{"formula": "MgV2S6", "sg": "C2/m", "case": "+1.5% equibiaxial strain in (001)", "xc": "DFT-r2SCAN", "average volume per atom [Å³ per atom]": 23.5}
{"formula": "HfNb2N", "sg": "P4/nmm", "xc": "DFT-PBEsol", "average volume per atom [Å³ per atom]": 14.7}
{"formula": "delta′-Ti2N", "xc": "DFT (LDA)", "average volume per atom [Å³ per atom]": 12.0, "lab value": "volume 12.58 Å³/atom (diffraction)"}
{"formula": "HfTaNbRu3", "sg": "P4mm", "xc": "MACE-MPA-0 (machine-learned potential)", "average volume per atom [Å³ per atom]": 16.4}
{"formula": "Ni2CuIn", "sg": "I4/mmm", "xc": "DFT-r2SCAN", "average volume per atom [Å³ per atom]": 12.9}
{"formula": "BaIr", "sg": "R-3m", "case": "at a pressure of 6 GPa", "xc": "DFT-HSE06", "average volume per atom [Å³ per atom]": 26.3}
{"formula": "Cu2Sb-type MnAlGe", "sg": "P4/nmm", "case": "-2% biaxial strain in the (110) plane", "xc": "MACE-MPA-0 (machine-learned potential)", "average volume per atom [Å³ per atom]": 14.4, "lab value": "unstrained MnAlGe (P4/nmm): volume 15.15 Å³/atom (diffraction)"}
{"formula": "MgHg2ZnO4", "sg": "Cm", "xc": "PBEsol+D3(BJ)", "average volume per atom [Å³ per atom]": 14.0}